Calculated properties

Formula; Symmetry; System; Theory; Remark; Cell volume per atom [Å^3/atom]; measured
MoAlSi (molybdenum aluminum silicide); #153; -; PBEsol; -; 14; -
MgCoO2; P4/mmm; -; SOGGA; not the ground state; 9; -
SrTe₂ (strontium telluride); #140; -; r2SCAN; -; 35; -
rutile-type zirconium(IV) oxide; #136; at 2 GPa; PBEsol; -; 13; ZrO2 (P21/c) at ambient pressure: volume 11.72 Å³/atom (diffraction)
K₂CuGaF₆ (potassium copper gallium fluoride); #12; -; r2SCAN; -; 18; -
ordered Sc₀.₇₅In₀.₂₅N; #139; at 1.5 GPa; SevenNet-l3i5 (machine-learned potential); -; 12; -
Ba₂ZnH₆ (barium zinc hydride); #164; +1.2% biaxial strain in the (0001) plane; PET-MAD-S 1.6+D3(BJ) (machine-learned potential); -; 13; -
Al5C3N; P63mc; -0.5% uniaxial strain along [11-20]; vdW-DF3-opt2; -; 11; unstrained Al5C3N (P63mc): volume 11.22 Å³/atom (diffraction)
YScS₃ (yttrium scandium sulfide); #12; -; r²SCAN+D3(BJ); -; 23; -
BeMg₂ZnTe₄ (beryllium magnesium zinc telluride); #111; -; HSE06; -; 29; -
BeHgMnSe₃ (beryllium mercury manganese selenide); #44; -; PET-OMat-S (machine-learned potential); not the ground state; 24; -
Tl3VO4; Imm2; -0.75% uniaxial strain along [100]; PBEsol; -; 19; -
ottemannite Sn2S3; Pnma; -1.5% biaxial strain in the (001) plane; LDA; -; 22; unstrained Sn2S3 (Pnma): volume 23.28 Å³/atom (diffraction)
Ba₂HgBiSb (barium mercury bismuth antimonide); #11; -; PET-OMAD-S (machine-learned potential); -; 38; -
ordered Hg₀.₅Zn₀.₅Te; #115; -; PBEsol; -; 31; -
Cs₂NaZnF₆ (cesium sodium zinc fluoride); #225; at 4 GPa; HSEsol; -; 15; -
ordered Ga₀.₅Al₀.₅P; #156; -; GFN1-xTB (tight binding); -; 22; -
sulphuric acid; #15; at 6 GPa; PET-OMAD-S+D3(BJ) (machine-learned potential); -; 9; H2SO4 (C2/c) at ambient pressure: volume 11.15 Å³/atom (diffraction)
ordered W₀.₂Mo₀.₈C; #187; -; r2SCAN; -; 10; -
Pb₅C₃Ge₂; #119; -; WC; -; 24; -
Y-Zn-Cd-In compound Y₃Zn₂CdIn₆; #12; -; r²SCAN+D3(BJ)-ATM; -; 23; -
spinel CuGa2O4; Fd-3m; -; PBEsol; -; 10; -
Ba₂BiSbO₅; #4; -; LDA; -; 17; -
GeAs₂Te₄; #166; -; r²SCAN+rVV10; -; 28; -
hexagonal delafossite ScCuO₂; -; +1% uniaxial strain along [0001]; rigid-ion Morse (force field); -; 13; unstrained ScCuO2 (P63/mmc): volume 12.79 Å³/atom (250 K, diffraction)
Ir-Pt compound IrPt₂; #164; -; LDA; -; 14; -
SnGe₄Si; #44; -; LDA; -; 23; -
HfZrTiTe₆ (hafnium zirconium titanium telluride); #156; -; BEEF-vdW; -; 31; -
ordered K₀.₅Na₀.₅CuSe; #164; -3% biaxial strain in the (0001) plane; PBEsol+D3(BJ); -; 19; -
ordered AlP₀.₂As₀.₂Sb₀.₆; #160; -; r2SCAN; -; 26; -
Nb-Ir compound Nb₄Ir; #87; -; HISS; -; 17; -
Cr4Al; C2/m; -; HISS; -; 12; -